Calculated properties

compound	space group	theory	remark	result	measured
Na2CdGe2Se6	Cc	r²SCAN+rVV10	-	lattice constant a 7.542 Å; lattice constant b 13.220 Å; lattice constant c 12.110 Å; cell angle β 98.49 degrees	-
cubic EuF₂	-	BLYP	-	spin moment of Eu 6.76 μB	-
melonite (NiTe₂)	-	HSE06+D3	D3 may have made this false	spin moment of Ni 0.59 μB	-
cubic Ag1 Br6 Cs2 Tl1	Fm3̄m, #225	AM05	-	lattice constant a 11.123 Å	a = 11.08 Å